Computed values

CO$_{2}$Zr$_{2}$ [P2$_{1}$/m]
functional: r2SCAN+rVV10
volume per atom: 12.2 Å^3/atom

B$_{2}$K$_{3}$Nb$_{2}$O$_{12}$Os [Amm2]
functional: r2SCAN meta-GGA
volume per atom: 12.9 Å^3/atom

TiAl3-type Pd$_{3}$V
functional: r2SCAN meta-GGA
volume per atom: 14.5 Å^3/atom
expt.: volume = 14.34 Å³/atom (diffraction)

K$_{2}$NbO$_{6}$Os [Fm-3m]
functional: HSE06 hybrid DFT
volume per atom: 12.2 Å^3/atom

Bi2MnSnS6 [P-1]
functional: r2SCAN+rVV10
volume per atom: 22.4 Å^3/atom

S$_{2}$SrZn [Pnma]
functional: r2SCAN meta-GGA
volume per atom: 22.8 Å^3/atom

Mn3B [P42/n]
functional: r2SCAN meta-GGA
volume per atom: 10.3 Å^3/atom

N$_{4}$Y$_{5}$ [I4/mmm]
functional: r2SCAN meta-GGA
volume per atom: 16.4 Å^3/atom

Co$_{4}$Fe$_{3}$Si$_{3}$Ti$_{2}$ [P-3m1]
functional: r2SCAN meta-GGA
volume per atom: 11.3 Å^3/atom

Co$_{6}$SiTa$_{6}$ [Cm]
functional: r2SCAN meta-GGA
volume per atom: 13.6 Å^3/atom

IrRhS$_{3}$ [P2$_{1}$/c]
functional: r2SCAN+rVV10
volume per atom: 15.7 Å^3/atom

TiFeBe4 [F-43m]
functional: r2SCAN meta-GGA
volume per atom: 9.4 Å^3/atom

Cr$_{2}$GeNiO$_{6}$ [R3]
functional: r2SCAN+U
volume per atom: 9.6 Å^3/atom

BaN$_{2}$Si [Cmce]
functional: r2SCAN meta-GGA
volume per atom: 15.2 Å^3/atom
expt.: volume = 15.09 Å³/atom (150 K, diffraction)

Sb2Po [P-3m1]
functional: r2SCAN+rVV10
volume per atom: 33.0 Å^3/atom

Mn$_{4}$TiW$_{3}$ [P-4m2]
functional: r2SCAN meta-GGA
volume per atom: 14.7 Å^3/atom